With DFT-LDA, we obtain for Mo substituting for Ta in TiTaNbC3 [P3m1] (1 in 4) an average DOS within approximately ±0.4 eV of the Fermi level of 0.343 states/eV per atom.
With DFT (PBE), we obtain for cubic ordered Si0.375Ge0.625 [P-43m] a mean atomic volume of 22.6 Å³/atom.
With DFT (PBEsol), we obtain for AlB3Sb4 [P-43m] a formation enthalpy of 0.43 eV atom⁻¹.
Calculations on the (111) surface of Ru [Fm-3m] (8.7 Å film) with DFT (PBE) yield an E_vac − E_F of 4.98 eV. When Ru (hcp, P63/mmc) is measured, the work function is 4.71 eV (298 K).
Calculations on the (11-20) rhombohedral SrZrO2 surface [R3m] (film thickness 5.4 Å) with DFT (PBE) yield an E_vac − E_VBM of 1.76 eV.
With DFT (PBEsol), we obtain for the (110) tetragonal TaMo2SbN2 surface [P4mm] (film thickness 6.5 Å) an average DOS within approximately ±0.2 eV of the Fermi level of 0.495 states/eV per atom.
With HSE06@PBE, we obtain for the (11-20) trigonal Cd2PI surface [P3m1] (film thickness 8.7 Å) a computed lowest direct bandgap of 2.064 eV.
With MACE-MPA-0 (machine-learned potential), we obtain for monoclinic ScInGaN3 [Cm] a bulk modulus K of 123 GPa.
Calculations on the (110) rock-salt PbSe surface (film thickness 8.8 Å) with DFT (PBE) yield a specific surface energy of 0.24 J m⁻².
With rSCAN, we obtain for cubic perovskite CsHgF3 a computed bandgap of 1.45 eV.
Calculations on B replacing C (site 7 of 7) in monoclinic Si8C7Ge [Pm] (14.3% B substitution) with DFT (PBE) (remark: doubtful) yield an average DOS within approximately ±0.4 eV of the Fermi level of 0.052 states/eV per atom.
Calculations on LiBaBi [P-6m2] with r2SCAN meta-GGA (remark: doubtful: it includes the strain energy of another functional's geometry) yield a formation enthalpy of -0.94 eV atom⁻¹.
With rSCAN, we obtain for the (100) orthorhombic ordered Ge0.5Si0.5O2 surface [Cmmm] (film thickness 12.3 Å) an E_vac − E_VBM of 8.52 eV.
With DFT-LDA, we obtain for monoclinic Sc5Ta5Ge6 [Pm] an average DOS within approximately ±0.4 eV of the Fermi level of 0.639 states/eV per atom.
With DFT (PBEsol), we obtain for trigonal ordered PbGe2.5Si2.5 [P3m1] an average DOS within approximately ±0.4 eV of the Fermi level of 0.122 states/eV per atom.
Calculations on FeB-type LaSi with DFT (PBEsol) yield a unit cell dimension a of 8.357 Å, a b-axis lattice constant of 3.962 Å, a c of 5.982 Å, a D_calc of 5.600 g/cm3, a mean nearest-neighbour (NN) spacing of 2.800 Å and a minimum interatomic distance of 2.487 Å. Experiment gives it a = 8.38, b = 3.99, c = 6.02 Å (diffraction, on the paper's own axes) and a density of 5.386 g/cm³ (orthorhombic, X-ray density).
Calculations on a sheet of ZrGeTe4 [Cmc21] (2 layers) with HSE06 hybrid DFT yield an electron affinity (EA) of 4.00 eV.
Calculations on the (111) fluorite CeO2 surface (film thickness 12.5 Å) with HSE06 hybrid DFT yield an E_vac − E_VBM of 7.24 eV. Experiment gives CeO2 (Fm-3m) an ionisation energy of 7.7 eV (film, (111) face, photoelectron spectroscopy).
With r2SCAN meta-GGA, we obtain for the (100) monoclinic ordered Sn0.25Si0.75 surface [P2/m] (5.7 Å thick hydrogen-passivated film) a computed bandgap of 1.50 eV.
With DFT (PBEsol), we obtain for a neutral O vacancy defect (next to 6 Mg) in rhombohedral ordered Mg0.6Zn0.4O [R-3m] (40 atoms per supercell) a mean radial displacement of the defect's first coordination shell (positive outward) of 0.016 Å and a greatest distance moved by any host atom of 0.018 Å.
With PBE+D3(BJ), we obtain for trigonal HfTe2 [P-3m1] a mean atomic volume of 28.5 Å³/atom.
Calculations on S replacing Se in pyrite-type OsSe2 (on 1 of 16 sublattice sites) with DFT (PBEsol) yield a ΔE_sub of -0.20 eV.
Calculations on orthorhombic PdSeS [Pca21] with DFT (PBEsol) yield a unit cell dimension a of 5.626 Å, a b-axis lattice constant of 7.373 Å, a c of 5.716 Å, a D_calc of 6.091 g/cm3, a mean nearest-neighbour (NN) spacing of 2.278 Å and a minimum interatomic distance of 2.252 Å.
Calculations on the (010) orthorhombic Ta2O5 surface [Pmmn] (film thickness 6.5 Å) with HSE06@PBE yield an E_vac − E_VBM of 6.82 eV.
With r2SCAN meta-GGA, we obtain for the (100) tetragonal ZrTiCoSi2 surface [I-4m2] (film thickness 7.6 Å) a magnetic moment per atom of 0.21 μB per atom.
Calculations on the (100) tetragonal ordered Hf0.5Zr0.5O2 surface [I-4m2] (film thickness 8.0 Å) with HSE06@PBE yield a computed lowest direct bandgap of 6.220 eV.
Calculations on a neutral Zn vacancy defect (next to 3 Al, 6 Pt and 4 Zn) in monoclinic Pt3Zn3Al2 [Pm] (32 atoms per supercell) with r2SCAN meta-GGA yield a mean radial displacement of the defect's first coordination shell (positive outward) of -0.042 Å and a greatest distance moved by any host atom of 0.130 Å.
With PBE+D3, we obtain for the (100) tetragonal CdO surface [P42/mnm] (film thickness 12.2 Å) (remark: doubtful: it includes the strain energy of another functional's geometry) a specific surface energy of 0.81 J m⁻². Experimentally, CdO (Fm-3m) has a mean surface energy of 0.5 J/m² (rough surface enthalpy from heat of dissolution of powder, heat of solution calorimetry).
With r2SCAN meta-GGA, we obtain for Mn replacing Ni (next to 1 Bi, 2 In, 6 Ni and 2 Sb) in orthorhombic Ni6In2BiSb [Pmm2] (16.7% Mn substitution) an average DOS within approximately ±0.4 eV of the Fermi level of 0.572 states/eV per atom, a near-E_F spin polarization of -22.67 %, a total spin moment per cell of 4.164 Bohr magnetons and a largest on-site spin moment of 3.117 Bohr magnetons.
Calculations on a film, in (100) orientation, of ordered Mg0.8Zn0.2O (roughly 13 Å in thickness, corresponding to a {211} face of the cubic parent) with HSE06@PBE yield an E_vac − E_VBM of 5.66 eV.
Calculations on cubic LiAg2Ga [Fm-3m] with PET-MAD-S 1.6 (machine-learned potential) yield a mean atomic volume of 15.7 Å³/atom.
Calculations on orthorhombic Al3As2Sb [Imm2] with PET-OMat-S (machine-learned potential) yield a mean atomic volume of 25.6 Å³/atom.